First-principles data

Crystal	Space group	Case	experiment	Method	Result
AlRuTaTi	P4mm, #99	-	-	GGA-PBEsol	mean atomic volume 15.6 Å³/atom
W2TiTa	P4/mmm, #123	-	-	MACE-MPA-0 (machine-learned potential)	C44 56.13 GPa; Poisson's ratio (Voigt–Reuss–Hill average) 0.360; polycrystalline longitudinal sound velocity 4.393 km/s; S-wave velocity of the polycrystalline material 2.055 km/s; θ_D from elastic constants 270.1 K
fluorite-type strontium chloride	-	-4.5% [111] uniaxial strain, lateral dimensions fixed	unstrained SrCl2 (Fm-3m): band gap = 7.5 eV	GW (G0W0 from PBE)	calculated VBM–CBM gap 7.80 eV
Al2PSb	P-4m2, #115	-	-	r²SCAN+rVV10	heat of formation -0.40 eV/atom
ZB indium phosphide	-	-	electron mass = 0.08 m_e (cubic)	LDA	effective mass of electrons 0.04 m_e
SnPdAu2	P-6m2, #187	-	-	GGA-PBEsol	mean atomic volume 20.2 Å³/atom
PbGe	F-43m, #216	-	-	GGA-PBEsol	density ρ 7.362 g/cm^3; mean nearest-neighbor separation 2.737 Å; cell length a 6.320 Å; ⟨d⟩ from the Pb site to its 4 NNs 2.737 Å
InBN2	P-4m2, #115	+1% (001) biaxial strain, out-of-plane dimension fixed	-	GW (G0W0 from PBEsol)	calculated minimum direct band gap 1.582 eV
Cu2AgNi	P4/mmm, #123	-	-	GGA-PBEsol	C33 195.0 GPa; C44 88.82 GPa; isotropically averaged Drude plasma energy 5.919 eV; basal-plane Drude plasma energy ħω_p 5.780 eV; Drude plasma energy ħω_p along the c axis 6.188 eV; ρ × λ (directional average) 8.982 10⁻¹⁶ Ω m²
2H-SnS2	P-3m1	at 1 GPa	SnS2 (P-3m1): electron mobility = 46 cm²/(V s) (single crystal, 298 K, n-type, vapor transport, annealed 500 C in sulfur); SnS2 (P-3m1) at ambient pressure: electron mobility = 51.5 cm²/(V s) (295 K, Hall mobility, highest value in a review's table), electron mobility = 50 cm²/(V s) (single crystal)	PBEsol on HSE06 bands+SOC	isotropically averaged electron mobility μ_e at 300 K 99.23 cm²/(V s); electron mobility (⊥ c, 300 K) 98.03 cm²/(V s); electron mobility along the c axis at 300 K 101.6 cm²/(V s); isotropically averaged hole mobility (T = 300 K) 26.74 cm²/(V s); in-plane (ab) hole mobility at 300 K 8.963 cm²/(V s); mobility of holes in the c direction at 300 K 62.29 cm²/(V s)
In2AlPAs2	I-4m2	-	-	GGA-PBEsol	density ρ 4.769 g/cm^3; mean nearest-neighbor separation 2.511 Å; cell length a 4.158 Å; c-axis lattice parameter 17.62 Å; ⟨d⟩ from the Al site to its 4 NNs 2.477 Å
rock-salt zirconium carbide	-	-	density = 6.6 g/cm³ (cubic face-centered), a = 4.7 Å	GGA-PBEsol	density ρ 6.726 g/cm^3; mean nearest-neighbor separation 2.336 Å; cell length a 4.672 Å; ⟨d⟩ from the C site to its 6 NNs 2.336 Å